Task: estimate the MACE-MPA-0 (machine-learned potential) result for orthorhombic Mg₅Rh₆Sn (space group Cmmm).
Answer: mean atomic volume 15.5 Å³ per atom

Q: What does hybrid DFT (HSE06) give for hexagonal LiAgC₂ (space group P6̄m2)?
A: The mean atomic volume is 16.9 Å³ per atom.

Q: What does DFT-PBEsol give for orthorhombic Cs₂NiPo₂ (space group Immm)?
A: The mean atomic volume is 38.0 Å³ per atom.

Q: What does SevenNet-0 (machine-learned potential) give for MgAl2O4 (space group R3m)?
A: The mean atomic volume is 9.7 Å³ per atom.
In experiments on MgAl2O4 (Fd-3m), the volume is 9.45 Å³/atom (diffraction).